We ran MS-B86bl on rhombohedral YSc$_3$O$_6$ in R-3, rhombohedral and found that its average electron effective mass is 1.41 mₑ.
When orthorhombic TaMoNiGa$_5$ in Pmm2, orthorhombic is calculated with r2SCAN, the formation energy from the elements is -0.22 eV atom⁻¹.
When HfSiC2 in R3m (+2.25% uniaxial strain along [0001]) is calculated with r2SCAN, the average volume per atom is 13.2 A^3/atom.
When InAlTe2 in Cm is calculated with sX-LDA, the calculated band gap E$_g$ is 0.78 eV.
We ran r2SCAN on Gd2BiO2 in I4/mmm (+3% shear strain between [001] and [100]) and found that its density of states N(E) averaged over approximately E$_F$ ± 0.2 eV is 0.127 states/eV per atom, its spin polarization near the Fermi level is -3.22 %, its largest atomic spin magnetic moment is 6.913 Bohr magnetons, its E(ε) − E(0) is 1.397 meV atom⁻¹ and its shear component of the stress tensor is 0.716 GPa.
We ran PBEsol on orthorhombic Cr$_3$Cu in Cmmm, orthorhombic (remark: without LO-TO splitting) and found that its highest optical phonon frequency at Γ is 337 cm^-1.
When alpha-nickel molybdate (+0.8% biaxial strain in the (100) plane) is calculated with PBEsol, the average electron effective mass is 1.84 mₑ.
When cubic CoNiAs in F-43m, cubic is calculated with TPSS (remark: doubtful: it includes the strain energy of another functional's geometry), the total energy with respect to the P-62m structure is 60.47 meV atom⁻¹.
We ran OFR2 on Zr2Ni7 in C2/m (remark: doubtful: it includes the strain energy of another functional's geometry) and found that its formation energy from the elements is -0.44 eV atom⁻¹. In the lab, Zr2Ni7 (C2/m) shows a formation enthalpy of -413.4 kJ/mol (powder, calorimetry).
When AuCl3 in P21/c (+2.25% biaxial strain in the (001) plane, other dimensions held) is calculated with HSE06+D3(BJ), the strong-absorption edge at α = 10 × 10⁴ cm⁻¹ is 2.849 eV, the spectral reflectance at 589 nm is 15.61 %, the n at 589 nm is 2.307, the k (589 nm) is 0.000, the n at 193 nm is 0.904 and the k (193 nm) is 0.155.
We ran PET-OMat-S (machine-learned potential) on hexagonal LaNiGe in P6$_3$/mmc, hexagonal (remark: without LO-TO splitting) and found that its highest optical phonon frequency at Γ is 230 cm^-1.
We ran r2SCAN on Ag8In3Sn in R3m and found that its average volume per atom is 20.1 A^3/atom.